1. CuHg2GaS4 (I-4, tetragonal): r²SCAN compression modulus 70 GPa
2. Fe3Ni13 (P-6m2, hexagonal): r²SCAN compression modulus 211 GPa
3. KNaGdNbO5 (P4/nmm): r²SCAN compression modulus 86 GPa
4. TbPdSb2 (P4/nmm, tetragonal): r²SCAN compression modulus 75 GPa
5. corundum-type Ga2O3: r2SCAN+U compression modulus 235 GPa [observed: bulk modulus = 220 GPa (powder, synchrotron X-ray diffraction in a diamond-anvil cell)]
6. Zr3Se4 (Cmmm, orthorhombic): r²SCAN compression modulus 86 GPa
7. SrTeO4 (P21/c, monoclinic): r2SCAN+rVV10 compression modulus 55 GPa
8. MnCo3 (Fm-3m, cubic): r²SCAN compression modulus 186 GPa